| crystal | space group | method | remark | result | expt. |
|---|---|---|---|---|---|
| perovskite KMgF3 | - | GGA-PBEsol | - | volume 12.7 Å³ per atom | volume 12.70 Å³/atom (diffraction) |
| bronze-phase TiO2 | - | rigid-ion Morse (force field) | doubtful: it relaxed to a cell whose proportions differ from the given one's by over 8% | volume 12.3 Å³ per atom | TiO2 (P42/mnm): volume 10.38 Å³/atom (diffraction) |
| monoclinic Sn2AsTeSe3 | C2 | vdW-DF-C09 | doubtful: it includes the strain energy of another functional's geometry | formation energy -0.23 eV per atom | - |
| Y6FeBi2 | P-62m | LDA | - | net magnetic moment 0.00 μB per atom | - |